First-principles data

We ran PBEsol on a (110)-oriented surface of Hg2SeTe (Pmc21) (d_slab = 7.8 Å) and found that its avg. NN distance r_NN is 2.644 Å, its vertical distance between the film's topmost and bottommost nuclei is 5.823 Å and its min. internuclear distance is 2.546 Å. When H_i⁰ in rock-salt lead selenide (Fm-3m) (selenium-rich, 32 atoms/cell) is calculated with PBE, the energy of formation is 1.42 eV. We ran PBEsol on silica (I-4) and found that its calculated E_g^dir is 5.668 eV. When SiO2 (P42/mnm) is measured, the optical gap is 8.75 eV (single crystal, 290 K, optical absorption threshold). When a (11-20)-oriented surface of InGa3As2Sb2 (P3m1) (d_slab = 10.7 Å) is calculated with HSE06, the EA is 3.83 eV. We ran PBE on Te_S⁰ in Zn4SSeTe2 (Cm) (supercell size: 32 atoms, reference: pure elements) and found that its energy of formation is 0.65 eV. When HfZr2TiO8 (C222) is calculated with r²SCAN, the CBM effective mass is 0.94 m_0. We ran SevenNet-0 (machine-learned potential) on a (110)-oriented surface of MgZnO2 (P4/mmm) (d_slab = 6.3 Å) and found that its surface energy per unit area is 0.74 J/m². When a (100)-oriented surface of Ba2CdAs2 (Cmc21) (d_slab = 6.8 Å) is calculated with PBEsol, the ionisation energy is 3.45 eV. When a (010)-oriented surface of InGa3P4 (Cm) (d_slab = 3.9 Å) is calculated with PBEsol, the EA is 3.77 eV. When V substituting for W (next to 5 S and 1 Te) in W4S5Te3 (Cm) (1 in 8) is calculated with rev-vdW-DF2 (remark: doubtful: it includes the strain energy of another functional's geometry), the substitutional energy is -0.49 eV. When a (010)-oriented surface of MgCd2SeTe2 (Cm) (d_slab = 11.2 Å) is calculated with LAK, the EA is 3.60 eV. When Bi_Te in Ga4TeSe2S (P3m1) (substitution level 1/4) is calculated with PBE+D3(BJ), the cell parameter a is 3.794 Å, the cell length c is 16.08 Å, the average bond length at the dopant site (3 nearest neighbors) is 2.730 Å and the volume change per atom is -0.206 %. We ran MACE-MPA-0 (machine-learned potential) on a sheet of Pb3Bi2Sb4Te12 (remark: doubtful: the cell and its end members may not have kept one structure) and found that its mixing energy relative to isostructural PbBi2Te4 and PbSb2Te4 sheets is -1.237 meV/atom. We ran PBEsol on Pb substituting for Sc in ScInN2 (R-3m) (1 in 7) and found that its cell parameter a is 3.280 Å, its cell length c is 15.77 Å, its average bond length at the dopant site (6 nearest neighbors) is 2.393 Å and its volume change per atom is 3.033 %. When CdMgZn2S3Se (Cm) is calculated with WC, the CBM effective mass is 0.16 m_0. We ran revPBE on a (10-10)-oriented surface of PdAu (R-3m) (d_slab = 4.9 Å) (remark: doubtful: it includes the strain energy of another functional's geometry) and found that its surface energy per unit area is 1.18 J/m². We ran PBEsol on Sn2W2S4TeSe3 (P3m1) and found that its density of states N(E) averaged over approximately E_F ± 0.4 eV is 0.261 states/eV per atom. We ran HSE06@PBE on an ultrathin sheet of 2H-molybdenum ditelluride (4-layer slab) and found that its ionisation energy is 4.87 eV. Measurements on MoTe2 (P63/mmc) find an ionisation energy of 4.9 eV ((0001) face, photoemission). We ran LDA on V_O⁰ (site 1 of 3) in chromium trioxide (Ama2) (simulation box of 32 atoms) and found that its calculated largest E_g near the Fermi energy is 1.025 eV and its calculated energy separation between the highest filled and lowest empty states is 0.054 eV. Experiment gives undoped CrO3 (Ama2) an optical gap of 2.0 eV. We ran rSCAN on a sheet of NbSTe (R3m) (2 layers) (remark: doubtful) and found that its E_vac − E_F is 5.06 eV. When Al_As⁰ in wurtzite aluminum arsenide (P63mc) (simulation box of 72 atoms) is calculated with AM05 (remark: doubtful: the moment doesn't fit the electron count, so bands are partly filled on this k-mesh), the net spin magnetic moment per cell is 0.504 μ_B and the largest single-site spin moment (m_max) is 0.041 μ_B. We ran PET-OMat-S (machine-learned potential) on ZrPtSi (Pnma) and found that its V/N is 16.5 Å3/atom. When ZrPtSi (Pnma) is measured, the volume is 16.17 Å³/atom (295 K, diffraction). We ran PBEsol on V_Al⁰ (next to 10 Al and 2 Mo) in MoAl5 (P-1) (molybdenum-rich, 36 atoms/cell) (remark: doubtful: it includes the strain energy of another functional's geometry) and found that its energy of formation is 0.97 eV. We ran PBE on a (100)-oriented surface of SnGe (Fmmm) (d_slab = 8.2 Å) (remark: doubtful) and found that its density of states N(E) averaged over approximately E_F ± 0.2 eV is 0.461 states/eV per atom. We ran PBE0@PBE on an ultrathin sheet of WSSe (P-3m1) (5-layer slab) (remark: doubtful) and found that its EA is 3.09 eV. When a (110)-oriented film of tin (thickness ≈ 10 Å, In substituted for the outermost Sn) is calculated with PBE, the E_vac − E_F is 3.95 eV. We ran PBE on the (0001) surface of InGaO3 (R-3) (4.8 Å film) and found that its EA is 4.10 eV. We ran PBEsol on Ge7C (P3m1) and found that its elastic constant C33 is 197.9 GPa, its elastic constant C44 is 42.62 GPa, its polycrystalline Poisson's ratio ν (Hill average) is 0.252, its empirical Vickers hardness estimate is 7.173 GPa, its longitudinal sound speed in the polycrystalline material is 5.165 km/s and its polycrystalline shear wave velocity is 2.974 km/s. We ran PBE+D3(BJ) on a (11-20)-oriented surface of InGaPAs (R3m) (d_slab = 8.1 Å) (remark: doubtful: it includes the strain energy of another functional's geometry) and found that its surface energy per unit area is 0.69 J/m². When Ge4AsS2Cl (Pm) is calculated with rev-vdW-DF2, the V/N is 22.2 Å3/atom. We ran LDA on a (11-20)-oriented surface of alpha-germanium telluride (R3m) (d_slab = 12.7 Å) and found that its EA is 4.32 eV. As measured, GeTe (R3m) has an electron affinity of 4.2 eV (2e+20 carriers per cm³, from Al-Al2O3-GeTe junction, tunnelling). We ran RPBE+U on Zn3SSe2 (P63mc) and found that its calculated E_g^dir is 1.859 eV.